Mg2TiSiO6 [R3] by GGA-PBE -> elastic constant C13 77.97 GPa, elastic constant C33 282.0 GPa, elastic constant C44 79.85 GPa, Poisson's ratio (Hill average) 0.268, longitudinal speed of sound in a polycrystal 8.942 km/s, transverse speed of sound in a polycrystal 5.032 km/s
TiSiC2 [P3m1] by GGA-PBE -> elastic constant C13 102.8 GPa, elastic constant C33 351.5 GPa, elastic constant C44 48.51 GPa, Poisson's ratio (Hill average) 0.304, longitudinal speed of sound in a polycrystal 9.119 km/s, transverse speed of sound in a polycrystal 4.842 km/s
ZrWC2 [P-6m2] by GGA-PBE -> elastic constant C13 147.9 GPa, elastic constant C33 597.9 GPa, elastic constant C44 107.3 GPa, Drude plasma energy (mean over directions) 3.376 eV, Drude plasma energy (in the basal plane) 2.797 eV, Drude plasma energy (along c) 4.307 eV
CdHfMoO6 [P312] by vdW-DF-C09 -> elastic constant C13 82.93 GPa, elastic constant C33 133.2 GPa, elastic constant C44 44.47 GPa, Poisson's ratio (Hill average) 0.326, longitudinal speed of sound in a polycrystal 5.383 km/s, transverse speed of sound in a polycrystal 2.736 km/s
Ga4TeSeS2 [P3m1] by PBE+D3(BJ) -> elastic constant C13 11.55 GPa, elastic constant C33 39.08 GPa, elastic constant C44 10.59 GPa
WMoS2Se2 [P-6m2] by GFN1-xTB (tight binding) (remark: doubtful: it relaxed to a cell whose proportions differ from the given one's by over 8%) -> elastic constant C13 10.73 GPa, elastic constant C33 90.40 GPa, elastic constant C44 11.95 GPa
ZnSiN2 [R3m] by GGA-PBEsol -> elastic constant C13 95.63 GPa, elastic constant C33 369.6 GPa, elastic constant C44 77.26 GPa
Mg3CdZn2Te6 [P3m1] by GGA-PBE -> elastic constant C13 23.38 GPa, elastic constant C33 66.11 GPa, elastic constant C44 12.25 GPa, Poisson's ratio (Hill average) 0.324, longitudinal speed of sound in a polycrystal 3.522 km/s, transverse speed of sound in a polycrystal 1.798 km/s
Sc2InGaS6 [R3] by GGA-PBEsol -> elastic constant C13 61.27 GPa, elastic constant C33 119.0 GPa, elastic constant C44 27.19 GPa, Poisson's ratio (Hill average) 0.352, longitudinal speed of sound in a polycrystal 5.678 km/s, transverse speed of sound in a polycrystal 2.714 km/s
Ga2AlP3 [I-4m2] by GGA-PBEsol -> elastic constant C13 61.08 GPa, elastic constant C33 130.3 GPa, elastic constant C44 63.02 GPa, Poisson's ratio (Hill average) 0.253, Vickers hardness (empirical estimate) 7.515 GPa, longitudinal speed of sound in a polycrystal 6.562 km/s
Li5GaN2Te [P4/mmm] by DFT-LDA -> elastic constant C13 24.23 GPa, elastic constant C33 163.2 GPa, elastic constant C44 14.94 GPa
VTaC2 [P4/mmm] by optB86b-vdW -> elastic constant C13 116.0 GPa, elastic constant C33 718.1 GPa, elastic constant C44 179.1 GPa
hcp Al [P63/mmc] by DFT-LDA -> elastic constant C13 58.17 GPa, elastic constant C33 120.9 GPa, elastic constant C44 13.11 GPa
HfSiC2 [P3m1] by GGA-PBEsol -> elastic constant C13 105.9 GPa, elastic constant C33 374.8 GPa, elastic constant C44 8.19 GPa, Poisson's ratio (Hill average) 0.388
ω-zirconium [P6/mmm] by r²SCAN -> elastic constant C13 46.45 GPa, elastic constant C33 210.2 GPa, elastic constant C44 41.51 GPa, Poisson's ratio (Hill average) 0.277, longitudinal speed of sound in a polycrystal 5.037 km/s, transverse speed of sound in a polycrystal 2.797 km/s; vs experiment: Poisson's ratio = 0.311 (ultrasonic velocities), longitudinal speed of sound = 4.996 km/s (polycrystal, ultrasonic interferometry at about 7-11 GPa), transverse speed of sound = 2.616 km/s (polycrystal, ultrasonic interferometry at about 7-11 GPa)
InGaS2 [R3m] by PBE+D3(BJ) -> elastic constant C13 11.67 GPa, elastic constant C33 37.19 GPa, elastic constant C44 12.42 GPa
GaBP2 [R3m] by GGA-PBEsol -> elastic constant C13 49.83 GPa, elastic constant C33 281.9 GPa, elastic constant C44 73.43 GPa, Poisson's ratio (Hill average) 0.208, Vickers hardness (empirical estimate) 12.20 GPa, longitudinal speed of sound in a polycrystal 7.608 km/s
VTaN2 [P-3m1] by DFT-LDA -> elastic constant C13 201.1 GPa, elastic constant C33 873.1 GPa, elastic constant C44 304.4 GPa, Poisson's ratio (Hill average) 0.239, longitudinal speed of sound in a polycrystal 7.660 km/s, transverse speed of sound in a polycrystal 4.484 km/s
GaAlSb2 [P-4m2] by optB88-vdW -> elastic constant C13 32.51 GPa, elastic constant C33 73.80 GPa, elastic constant C44 36.45 GPa, Poisson's ratio (Hill average) 0.240, Vickers hardness (empirical estimate) 4.406 GPa, longitudinal speed of sound in a polycrystal 4.278 km/s; vs experiment: Al0.5Ga0.5Sb (alloy, F-43m): Knoop hardness = 335 kgf/mm² (polycrystal)
infinite-layer CaCuO2 by GGA-PBE -> elastic constant C13 25.90 GPa, elastic constant C33 175.9 GPa, elastic constant C44 32.37 GPa, Poisson's ratio (Hill average) 0.277, longitudinal speed of sound in a polycrystal 6.604 km/s, transverse speed of sound in a polycrystal 3.667 km/s
CaHgC2O6 [R-3] by GGA-PBEsol -> elastic constant C13 65.22 GPa, elastic constant C33 80.27 GPa, elastic constant C44 21.73 GPa, Poisson's ratio (Hill average) 0.382, longitudinal speed of sound in a polycrystal 4.800 km/s, transverse speed of sound in a polycrystal 2.096 km/s
GaB2N2P [P3m1] by r²SCAN -> elastic constant C13 80.53 GPa, elastic constant C33 546.6 GPa, elastic constant C44 139.2 GPa, Poisson's ratio (Hill average) 0.270, Vickers hardness (empirical estimate) 17.44 GPa, longitudinal speed of sound in a polycrystal 9.280 km/s
Cd2SeTe [P4/mmm], at 1.5 GPa by r²SCAN -> elastic constant C13 43.04 GPa, elastic constant C33 117.0 GPa, elastic constant C44 26.08 GPa, Poisson's ratio (Hill average) 0.309, longitudinal speed of sound in a polycrystal 3.872 km/s, transverse speed of sound in a polycrystal 2.034 km/s
BaAlPb [P-6m2] by r²SCAN -> elastic constant C13 16.81 GPa, elastic constant C33 52.70 GPa, elastic constant C44 25.77 GPa, Poisson's ratio (Hill average) 0.215, longitudinal speed of sound in a polycrystal 3.329 km/s, transverse speed of sound in a polycrystal 2.007 km/s